Calculated properties

## InGa2AlAs4 (I-42m)
DFT-LDA results
calculated band gap Eg: 0.5 eV

## ordered Si0.5Ge0.5 (Pmma, No. 51), -1.5% biaxial strain parallel to (001)
GW (G0W0@PBE) results
calculated band gap Eg: 0.7 eV
measured: Si0.5Ge0.5 (alloy, amorphous): optical gap 1.45 eV (film, hydrogenated a-Si,Ge:H, about 50 at.% Ge, glow discharge, Tauc plot)

## Lu2VAsO8 (I-4m2, No. 119)
DFT-LDA results
calculated band gap Eg: 3.6 eV

## ordered Zr0.5Hf0.5N (R-3m, No. 166)
GGA-PBEsol results
calculated band gap Eg: 0.0 eV

## c-BN
HSE06@PBE results
calculated band gap Eg: 5.9 eV
measured: band gap 6.0 eV (cubic, uncertainty 0.5 eV, X-ray emission spectra)

## Zn3STe2 (I-4m2, No. 119)
HSE06@PBE results
calculated band gap Eg: 2.0 eV

## VNbCB (P3m1, No. 156)
AM05 results
calculated band gap Eg: 0.0 eV

## B2NAs (P-4m2, No. 115)
HSE results
calculated band gap Eg: 0.8 eV

## GaAl2P2As (Cm, No. 8)
HSE06@PBE results
calculated band gap Eg: 2.2 eV

## In2AlP3 (I-4m2, No. 119)
HSE results
calculated band gap Eg: 2.2 eV

## AgPt (P-3m1, No. 164), fixed AgAl cell
rSCAN results
calculated band gap Eg: 0.0 eV

## SrRh2 (Fd-3m, No. 227)
DFT-LDA results
calculated band gap Eg: 0.0 eV
measured: band gap 0 eV (C15, a metal, no gap)

## Rb2PtC2 (P-3m1, No. 164), fixed Cs2PtC2 cell
GGA-PBE results
calculated band gap Eg: 1.0 eV

## Li3In2 (R-3m, No. 166), under +1.5% shear between [1-100] and [0001]
GGA-PBE results
calculated band gap Eg: 0.0 eV

## face-centered cubic Al, -0.75% biaxial strain parallel to (001)
r²SCAN results
calculated band gap Eg: 0.0 eV
measured: unstrained Al (Fm-3m): band gap 0 eV (a metal, no gap)

## M'-type YTaO4
HSE results
calculated band gap Eg: 5.7 eV
measured: optical gap 5.1 eV (at an unstated temperature, from absorption and luminescence, on a powder)

## ordered Mg0.5Zn0.5O (P-6m2, No. 187), -2% biaxial strain parallel to (0001)
GW (G0W0@PBE) results
calculated band gap Eg: 3.2 eV
measured: Mg0.5Zn0.5O (alloy, P63mc): band gap 4.5 eV (film)

## KO3Br (R3m), +3.6% biaxial strain in the (0001) plane, other dimensions held
GGA-PBEsol results
calculated band gap Eg: 3.8 eV

## KSnP (P63mc), on the lattice of KSnAs
GW (G0W0@PBE) results
calculated band gap Eg: 0.8 eV

## α-LaC2, +1.2% biaxial strain parallel to (001)
DFT-LDA results
calculated band gap Eg: 0.0 eV
measured: unstrained LaC2 (tI6 (CaC2 type), I4/mmm): band gap 0 eV (a metal, no gap)

## AlB2 (P6/mmm, No. 191)
AM05 results
calculated band gap Eg: 0.0 eV

## K2ClF (P4/mmm, No. 123)
DFT-LDA results
calculated band gap Eg: 4.9 eV

## TaWVRu (F-43m, No. 216)
GGA-PBE results
calculated band gap Eg: 0.0 eV

## BAl2P2As (I-4m2, No. 119)
HSE results
calculated band gap Eg: 1.5 eV